[PBE+D3(BJ)] monoclinic zirconium(IV) chloride (space group P2/c, no. 13), [001]–[010] shear strain: +3.6% (remark: doubtful): effective mass of electrons = 3.06 m_0
[DFT-PBE] ordered Hf0.5Zr0.5S2, two-dimensional (2D) nanosheet: orientationally averaged effective hole mass (harmonic average) = 0.262 m_0
[DFT-PBE] tetragonal Fe2Co2PtNi (space group P4mm, no. 99): density of states N(E) averaged over approximately EF ± 0.2 eV = 0.720 states/eV per atom, spin polarization near the Fermi level = -57.64 %, maximum local spin moment = 2.815 μ_B
[DFT-PBE] orthorhombic Ta2NbP3 (space group Pmc2_1, no. 26): ρ = 9.316 g/cm3, mean distance to the closest neighbouring atom = 2.489 Å, a-axis lattice constant = 3.190 Å, lattice parameter b = 9.156 Å, unit-cell parameter c = 6.685 Å, average distance from the P site to its 5 nearest neighbors = 2.568 Å
[DFT (r2SCAN)] hexagonal LaGaGe (space group P-6m2, no. 187) (remark: doubtful): density of states N(E) averaged over approximately EF ± 0.2 eV = 0.227 states/eV per atom
[DFT-PBE] tetragonal Li2PbIn (space group P4/mmm, no. 123), ordering with P4/mmm symmetry, 67% of pairs unlike (remark: doubtful): density of states N(E) averaged over approximately EF ± 0.4 eV = 0.328 states/eV per atom
[DFT (r2SCAN)] trigonal GaAlNSb (space group P3m1, no. 156) (remark: doubtful): density of states N(E) averaged over approximately EF ± 0.4 eV = 0.256 states/eV per atom
[SCAN] Sb2Se2Te, two-dimensional (2D) nanosheet (remark: doubtful): ionization potential = 5.19 eV
[DFT-PBE] TaW (space group Cmmm): a-axis lattice constant = 3.241 Å, lattice parameter b = 4.623 Å, unit-cell parameter c = 4.553 Å, ρ = 17.76 g/cm3, mean distance to the closest neighbouring atom = 2.794 Å
[DFT-PBEsol] rhombohedral Mo3Cr3Ga2 (space group R32, no. 155): density of states N(E) averaged over approximately EF ± 0.2 eV = 0.624 states/eV per atom
[DFT-PBEsol] WSeTe, two-dimensional (2D) nanosheet, strained +1.2% along both in-plane axes (remark: doubtful): E_vac − E_CBM = 4.02 eV
[DFT (r2SCAN)] hexagonal ScAuGe (space group P6_3mc, no. 186): volume per atom = 18.7 Å³ per atom [experiment: volume 18.34 Å³/atom (diffraction)]
[DFT-PBEsol] tetragonal TaVSe5 (space group I4mm, no. 107), under 4 GPa pressure: volumetric strain = -9.484 %
[B3PW91] tetragonal LiCuBr2 (space group P-4m2, no. 115), biaxially strained by -1.5% in the (001) plane: calculated Eg = 3.09 eV
[DFT (LDA)] Al3PAsSb (space group Imm2): compression modulus = 72 GPa
[DFT (r2SCAN)] Co (space group Fm-3m), started as fcc (remark: doubtful: it includes the strain energy of another functional's geometry): structural energy difference ΔE relative to the bcc phase = 5.91 meV/atom
[rev-vdW-DF2] 1T-MnTe2 (space group P-3m1): net magnetic moment μ = 0.95 μB per atom
[DFT-PBEsol] rhombohedral ordered InP0.4As0.6 (space group R3m, no. 160), biaxially strained by -1.5% in the (11-20) plane: strain energy per atom = 4.384 meV/atom, average in-plane stress (tensile positive) = -1.735 GPa
[revPBE] rhombohedral CrMn3O6 (space group R3, no. 146): density of states N(E) averaged over approximately EF ± 0.2 eV = 0.479 states/eV per atom, spin polarization near the Fermi level = 98.62 %, maximum local spin moment = 3.545 μ_B
[DFT (r2SCAN)] hexagonal CaPb2 (space group P6_3/mmc, no. 194): volume per atom = 32.3 Å³ per atom
[PET-MAD-S 1.6 (machine-learned potential)] Ge5C7 (space group Cm): volume per atom = 11.3 Å³ per atom
[MS2] hexagonal magnesium silicon nitride (space group P-6m2, no. 187), at the lattice parameters of MgGeN2 (remark: doubtful): density of states N(E) averaged over approximately EF ± 0.2 eV = 0.031 states/eV per atom
[DFT-PBEsol] monoclinic ordered Zn0.25Cd0.75S (space group Cm, no. 8), +3% strain applied along the [001] axis: strain energy per atom = 3.628 meV/atom, σ (uniaxial, tension positive) = 1.792 GPa
[optB88-vdW] hexagonal TaWN2 (space group P-6, no. 174): density of states N(E) averaged over approximately EF ± 0.4 eV = 0.470 states/eV per atom